Simulation summary

formula, space group, system, experimental value, method, computed band-gap energy [eV]
Pb₃HfSn₂O₉, "Cmmm, no. 65", -, -, PBE0, 4.51
PbZrO₃ (lead zirconate), "Amm2, no. 38", +1.5% uniaxial strain along [010], -, HSE06@PBE, 3.63
Mg3Zn5Se2Te6, R3m, -, -, LDA, 0.75
Sc₂BiAlO₆, "R3, no. 146", -2% uniaxial strain along [0001], -, revPBE, 2.50
GeSiO4, Cmmm, "+2% biaxial strain in the (001) plane, other dimensions held", -, HSE03, 4.21
Au2Te2Se, -, sheet, -, LDA, 0.00
HInO2, Pmn21, -, "optical gap = 3.7 eV (at an unstated temperature, by diffuse reflectance, on a powder)", GW (G0W0@PBEsol), 3.39
TaWMo₂, "P2/m, no. 10", "+2% biaxial strain in the (001) plane, other dimensions held", -, SCAN, 0.00
NaGeNO, "Pca2₁, no. 29", -, -, GGA-PBE, 3.03
SrAl2ZrO6, P4/mmm, -, -, HSE06@PBE, 3.61
PtNiSi₂, "Pmc2₁, no. 26", +1.2% uniaxial strain along [010], -, GGA-PBEsol, 0.00
HfPtS2Se2, Pm, -, -, GGA-PBEsol, 0.33
ScGe₂SbTe₅, "P3m1, no. 156", -, -, WC, 0.38
cassiterite (tin dioxide), -, +3.6% biaxial strain in the (001) plane, SnO2 (P42/mnm): band gap = 3.5 eV (n-type electrode), GW (G0W0@PBE), 2.06
HfTi₃O₈, "Pmmm, no. 47", -, -, r²SCAN, 2.21
berlinite AlPO4, P3121, -, AlPO4 (phase not stated): optical gap = 8.1 eV, HSE06@PBE, 7.46